Calculated properties

## CsMnBr2Cl3 (Imma)
r2SCAN+rVV10 results
volume: 30.5 Å³/atom

## NaHSe (sodium hydrogen selenide) (P2$_1$/m)
DFT-r2SCAN results
volume: 19.3 Å³/atom

## Cu$_2$BaTl$_2$Se$_5$ (P222$_1$)
HSEsol results
volume: 25.8 Å³/atom

## TiOS (Pmmn)
DFT-PBE results
volume: 17.8 Å³/atom

## LiAuS2 (C2/m)
DFT-r2SCAN results
volume: 19.4 Å³/atom

## EuBaSi$_2$O$_6$ (P2$_1$)
DFT-r2SCAN results
volume: 15.1 Å³/atom

## Be$_7$Ni$_{16}$Ta$_6$ (Fm$\bar{3}$m)
DFT-r2SCAN results
volume: 11.1 Å³/atom

## Cu$_2$PbO$_3$ (C2/c)
DFT-r2SCAN results
volume: 13.6 Å³/atom

## Al$_5$Na$_3$P$_6$ (P31m)
r2SCAN+rVV10 results
volume: 20.4 Å³/atom

## Hg2S (Pnma)
r2SCAN+rVV10 results
volume: 25.1 Å³/atom

## C14 Mn$_2$Hf (P6$_3$/mmc)
DFT-PBE results
volume: 14.1 Å³/atom
measured: volume 14.79 Å³/atom (diffraction)

## Fe$_2$CuNaO$_4$ (P2$_1$)
DFT-r2SCAN results
volume: 14.1 Å³/atom

## Ti$_9$S$_{10}$ (P$\bar{6}$m2)
DFT-PBE results
volume: 16.0 Å³/atom

## Ni$_2$Cs$_3$O$_5$ (C2/m)
r2SCAN+U results
volume: 20.1 Å³/atom

## CuCrO$_5$As (C2/c)
DFT-r2SCAN results
volume: 11.2 Å³/atom

## LaTaO$_4$ (lanthanum tantalate) (C2/c)
DFT-r2SCAN results
volume: 13.8 Å³/atom
measured: LaTaO4 (Cmc21): volume 13.70 Å³/atom (diffraction)

## SnNa (I4$_1$/amd)
DFT-r2SCAN results
volume: 26.2 Å³/atom
measured: SnNa (I41/acd): volume 29.73 Å³/atom (diffraction)

## Zn$_3$Ca$_2$Ge (P6/mmm)
DFT-r2SCAN results
volume: 20.9 Å³/atom

## NiLi$_2$H$_6$ (P4$_2$/mnm), nonmagnetic calculation
DFT-r2SCAN results
volume: 8.0 Å³/atom

## BiCaLi (Pnma)
DFT-PBE results
volume: 26.4 Å³/atom

## MnNiO$_2$ (Fd$\bar{3}$m)
DFT-r2SCAN results
volume: 9.8 Å³/atom

## SrCdSn (P-62m)
DFT-r2SCAN results
volume: 29.2 Å³/atom

## NaO$_3$ (sodium ozonide) (Imm2)
DFT-HSE06 results
volume: 13.6 Å³/atom
measured: volume 13.33 Å³/atom (diffraction)

## CaSO$_4$ (calcium sulfate) (I4$_1$/a)
DFT-PBE results
volume: 11.9 Å³/atom
measured: CaSO4 (Cmcm): volume 12.63 Å³/atom (diffraction)